{"formula": "La₅Y₃Sb₈", "sg": "R3̄m", "xc": "PBEsol", "volume [Å³ per atom]": 32}
{"formula": "W₂S₃Se", "sg": "Cm", "case": "+1.2% biaxial strain in the (100) plane", "xc": "SevenNet-0+D3(BJ) (machine-learned potential)", "volume [Å³ per atom]": 18}
{"formula": "AgCdHgBSe₄", "sg": "I4̄", "case": "+1% uniaxial strain along [100]", "xc": "HSE06", "volume [Å³ per atom]": 24}
{"formula": "Ba₂NiAl", "sg": "R3m", "xc": "PBEsol", "volume [Å³ per atom]": 35}
{"formula": "C₅₂H₃₂N₆", "sg": "P1̄", "case": "at 1 GPa", "xc": "r²SCAN+D3(BJ)", "remark": "doubtful: the cell isn't fully relaxed", "volume [Å³ per atom]": 9, "lab value": "C52H32N6 (P-1) at ambient pressure: volume 10.63 Å³/atom (295 K, diffraction)"}
{"formula": "silica (SiO₂)", "sg": "P3̄m1", "xc": "r²SCAN+D3(BJ)", "volume [Å³ per atom]": 9, "lab value": "SiO2 (P3121): volume 12.58 Å³/atom (diffraction)"}
{"formula": "SnTe", "sg": "Pnma", "xc": "r2SCAN", "volume [Å³ per atom]": 33, "lab value": "SnTe (Fm-3m): volume 31.55 Å³/atom (diffraction)"}
{"formula": "NbW2Mo8", "sg": "C2/m", "case": "-1.6% biaxial strain in the (010) plane", "xc": "HSE03", "volume [Å³ per atom]": 15}
{"formula": "Sc₃Nb₃Rh₄In₆", "sg": "Amm2", "xc": "r2SCAN", "volume [Å³ per atom]": 19}
{"formula": "L12 TiPd₃", "case": "+1.2% biaxial strain in the (111) plane", "xc": "MEAM (force field)", "volume [Å³ per atom]": 15, "lab value": "unstrained TiPd3 (Pm-3m): volume 13.94 Å³/atom (diffraction)"}
{"formula": "SrCuSb", "sg": "P6₃/mmc", "xc": "HISS+SOC", "volume [Å³ per atom]": 26}
{"formula": "ZrSi2-type hafnium digermanide", "case": "+3% uniaxial strain along [100]", "xc": "r2SCAN", "volume [Å³ per atom]": 18, "lab value": "unstrained HfGe2 (Cmcm): volume 18.03 Å³/atom (diffraction)"}